Simulation summary

Compound; Symmetry; Case; experiment; Method; Remark; Result
NaInTiF6; P312; neutral O interstitial, 27-atom cell; -; DFT-HSE06; -; "calculated widest gap near the Fermi level 3.519 eV; calculated gap between filled and empty levels 3.519 eV"
MoLi3O3F3; R3; neutral vacant Mo site, 40-atom host supercell; -; DFT-r2SCAN; -; "calculated widest gap near the Fermi level 3.450 eV; calculated gap between filled and empty levels 3.450 eV"
Hf3Ti3TeS5Se6; P3; far pair; -; HSE06+D3(BJ); -; "calculated widest gap near the Fermi level 0.427 eV; calculated gap between filled and empty levels 0.427 eV"
CuSiO3; P21/m; Co substituting for Cu, 1 in 6; undoped CuSiO3 (dehydrated dioptase, R-3): band gap = 3.52 eV (powder, 300 K, UV-VIS reflectance); B1WC; not the ground state; "calculated widest gap near the Fermi level 2.551 eV; calculated gap between filled and empty levels 2.551 eV; net spin moment of the cell 8 μB; largest spin moment on one atom 2.678 μB"
HfAg2Rb2S4; C222; Nb-for-Hf substitution, substituted fraction x = 1/4; -; RS-DDH; -; "calculated widest gap near the Fermi level 1.754 eV; calculated gap between filled and empty levels 1.648 eV; net spin moment of the cell 1 μB; largest spin moment on one atom 0.610 μB"
ZrHf4SSe9; P3m1; neutral Zr-on-Hf antisite defect (site 3 of 4), 45-atom host supercell; -; HSE06+D3(BJ); -; "calculated widest gap near the Fermi level 1.061 eV; calculated gap between filled and empty levels 1.061 eV"
Ni3Mg2O8; C2/m; -; -; DFT-HSE06; -; "calculated widest gap near the Fermi level 2.708 eV; calculated gap between filled and empty levels 2.708 eV"
Zn5CdS5Se; R3; neutral S-on-Se antisite defect, 48-atom host supercell; -; DFT-r2SCAN; -; "calculated widest gap near the Fermi level 2.360 eV; calculated gap between filled and empty levels 2.360 eV"
ZnHg3Te4; Amm2; As-for-Te substitution (next to 3 Hg and 1 Zn), 12.5% As doping; -; DFT-HSE06; -; "calculated widest gap near the Fermi level 0.293 eV; calculated gap between filled and empty levels 0.000 eV"
stannite ZnCu2SiTe4; I-42m; -; band gap = 1.47 eV (tetragonal); TPSSh; -; "calculated widest gap near the Fermi level 0.904 eV; calculated gap between filled and empty levels 0.904 eV"
rhombohedral antimony tritelluride; -; Nb-for-Sb substitution, substituted fraction x = 1/14; undoped Sb2Te3 (R-3m): band gap = 0.28 eV; r2SCAN0; doubtful; "calculated widest gap near the Fermi level 1.232 eV; calculated gap between filled and empty levels 1.232 eV"
Zn3HgCd3S7; R3m; neutral vacant Cd site (site 2 of 3), 42-atom host supercell; -; DFT-PBEsol; doubtful: the moment doesn't fit the electron count, so bands are partly filled on this k-mesh; "calculated widest gap near the Fermi level 0.774 eV; calculated gap between filled and empty levels 0.000 eV"
Sc2O2ClBr; -; Te-for-Br substitution in a sheet, substituted fraction x = 1/4; -; HSEsol; -; "calculated widest gap near the Fermi level 1.818 eV; calculated gap between filled and empty levels 1.078 eV; net spin moment of the cell 1 μB; largest spin moment on one atom 0.590 μB"
Al4Ga3P4As3; R3m; Te-for-P substitution (site 2 of 4), substituted fraction x = 1/12; -; mTASK; -; "calculated widest gap near the Fermi level 2.049 eV; calculated gap between filled and empty levels 0.000 eV"
Li5HF4; R-3m; O substituting for F (site 1 of 2), 1 in 16; -; B1WC; -; "calculated widest gap near the Fermi level 5.397 eV; net spin moment of the cell 1 μB; largest spin moment on one atom 0.373 μB"
Bi4Si3O12; I-43d; -; optical gap = 4.35 eV (single crystal, transmission cut-off wavelength); GW (G0W0 from r2SCAN); -; "calculated widest gap near the Fermi level 5.736 eV; calculated gap between filled and empty levels 5.736 eV"
Sc4MgCaO8; R3m; -; -; DFT-HSE06; -; "calculated widest gap near the Fermi level 5.673 eV; calculated gap between filled and empty levels 5.673 eV"
GeSi11; P31m; neutral vacant Si site (site 5 of 5), 36-atom host supercell; -; mBEEF; -; "calculated widest gap near the Fermi level 0.250 eV; calculated gap between filled and empty levels 0.000 eV"
Th2N2Se; P-3m1; S-for-Se substitution, substituted fraction x = 1/6; -; DFT-HSE06; -; "calculated widest gap near the Fermi level 2.388 eV; calculated gap between filled and empty levels 2.388 eV"
Au3ScO6; P-1; -; -; HISS; doubtful; "calculated widest gap near the Fermi level 3.566 eV; calculated gap between filled and empty levels 3.566 eV"
bismuth oxyselenide (Bi2O2Se); I4/mmm; As-for-Bi substitution, substituted fraction x = 1/18; -; DFT-HSE06; -; "calculated widest gap near the Fermi level 1.408 eV; calculated gap between filled and empty levels 1.408 eV"
ZnTiN2; Pna21; V substituting for Ti, 1 in 8; -; mBEEF; -; "calculated widest gap near the Fermi level 1.744 eV; calculated gap between filled and empty levels 0.452 eV"
CuScCaSe3; Cmcm; Cd-for-Cu substitution, substituted fraction x = 1/6; -; optB88-vdW; -; "calculated widest gap near the Fermi level 0.881 eV; calculated gap between filled and empty levels 0.000 eV"
Zn3Se2Te; Cc; As-for-Te substitution, 25% As doping; -; DFT-PBEsol; -; "calculated widest gap near the Fermi level 1.077 eV; calculated gap between filled and empty levels 0.000 eV"